| Compound | Symmetry | System | expt. | Method | Remark | Result |
|---|---|---|---|---|---|---|
| diamond cubic Si | Fd-3m | - | volume 20.02 Å³/atom (diffraction) | DFT (PBE) | - | atomic volume 20.4 Å3/atom |
| orthorhombic copper zinc oxide (CuZnO2) | Pmma, No. 51 | (110) surface plane, 7.8 Å film | - | DFT (PBEsol) | - | surface formation energy 0.11 J m-2 |
| HfTiN | Pmn21 | (110) surface, 8.0 Å film | - | DFT (PBEsol) | - | mean nearest-neighbour distance 2.072 angstrom; slab thickness d between the centres of the outermost atoms 6.575 angstrom; shortest interatomic distance 1.998 angstrom |
| cadmium chloride (CdCl2) | - | neutral missing Cl atom in a sheet, 36-atom cell | - | DFT-LDA | doubtful: a missing or small moment may come from starting with too little spin, or none | workfunction 5.19 eV |
| (001) CrB-type ZrSi surface | - | 13.1 Å film | - | DFT (PBEsol) | - | mean nearest-neighbour distance 2.563 angstrom; slab thickness d between the centres of the outermost atoms 11.40 angstrom; shortest interatomic distance 2.418 angstrom |
| IrO2 | P42/mnm | (100) surface, 6.8 Å film | - | DFT (PBE) | - | mean nearest-neighbour distance 1.960 angstrom; slab thickness d between the centres of the outermost atoms 6.560 angstrom; shortest interatomic distance 1.956 angstrom |
| orthorhombic tantalum tungsten silicide (TaWSi4) | Cmmm, No. 65 | (010) surface plane, 12.0 Å film | - | DFT (PBEsol) | - | mean nearest-neighbour distance 2.565 angstrom; slab thickness d between the centres of the outermost atoms 10.38 angstrom; shortest interatomic distance 2.541 angstrom |
| cubic LaAu2Sn intermetallic | Fm-3m, No. 225 | (110) surface plane, 7.7 Å film | - | DFT (PBE) | - | mean density of states in a window of roughly ±0.2 eV centred on EF 0.523 states/eV per atom |
| hexagonal WSeTe | P-6m2, No. 187 | neutral native Se interstitial, 24-atom cell | - | rev-vdW-DF2 | - | max. displacement of host atoms 0.345 angstrom |
| (010) orthorhombic Al5PAs3Sb surface | Imm2, No. 44 | 6.1 Å film | - | DFT (PBE) | doubtful: the cell's symmetry or starting geometry may have kept it from a lower structure | mean nearest-neighbour distance 2.464 angstrom; slab thickness d between the centres of the outermost atoms 4.912 angstrom; shortest interatomic distance 2.374 angstrom |
| tetragonal IrNiCuAl3 intermetallic | P4mm, No. 99 | (110) surface plane, 8.4 Å film | - | r2SCAN meta-GGA | doubtful: it includes the strain energy of another functional's geometry | surface formation energy 1.68 J m-2 |
| (010) tetragonal Pb4SnS3Te2 surface | I4mm, No. 107 | 12.5 Å film | - | r2SCAN meta-GGA | - | valence band maximum below the vacuum level 3.95 eV |
| orthorhombic HfVSi2Ge2 | F222, No. 22 | - | - | SevenNet-0 (machine-learned potential) | - | ΔH_mix relative to VSiGe (F222) and HfSiGe (F222) 40.46 meV/atom |
| monoclinic hafnium zirconium oxide (HfZrO4) | P21, No. 4 | - | - | DFT (PBEsol) | - | atomic volume 11.1 Å3/atom |
| trigonal CdZn2S2Se | P3m1, No. 156 | neutral missing Se atom, 24-atom cell, from the pure elements | - | DFT (PBEsol) | - | E_form 3.52 eV |
| tetragonal WMo2 intermetallic | I4/mmm, No. 139 | (110) surface plane, 8.9 Å film | - | r2SCAN meta-GGA | - | mean nearest-neighbour distance 2.662 angstrom; slab thickness d between the centres of the outermost atoms 6.575 angstrom; shortest interatomic distance 2.651 angstrom |
| monoclinic potassium silver gold antimonide (K4AgAuSb2) | C2/m, No. 12 | - | - | DFT (PBEsol) | - | formation energy per atom -0.43 eV per atom |
| trigonal B3PAsSb | P3m1, No. 156 | - | - | PET-MAD-S 1.6 (machine-learned potential) | - | formation energy per atom 0.01 eV per atom |
| rhombohedral In2SeS | R3m, No. 160 | freestanding sheet, 1 layer | - | RPBE+D3 | doubtful | conduction band minimum below the vacuum level 4.26 eV |
| (110) tetragonal WSi2 surface | - | 11.4 Å film | - | vdW-DF-C09 | - | mean density of states in a window of roughly ±0.2 eV centred on EF 0.472 states/eV per atom |
| trigonal Ga4Se3S | P3m1, No. 156 | - | - | PBE+D3(BJ) | - | a-axis length 3.729 angstrom; length of lattice vector c 15.71 angstrom |
| monoclinic mercury phosphide (HgP4) | P21/c, No. 14 | (010) surface plane, 10.4 Å film | - | PBE0@PBE | - | conduction band minimum below the vacuum level 3.84 eV |
| VCr3 | Fm-3m | - | - | DFT (PBEsol) | - | density 7.476 g cm⁻³; mean nearest-neighbour distance 2.462 angstrom; a-axis length 5.686 angstrom; average bond length from V to its 8 closest atoms 2.462 angstrom; average bond length from Cr to its 8 closest atoms 2.462 angstrom |
| (0001) α-quartz SiO2 surface | P3221, No. 154 | 7.4 Å film | SiO2 (amorphous): ionisation energy 9.4 eV | RPBE+D3 | - | valence band maximum below the vacuum level 8.33 eV |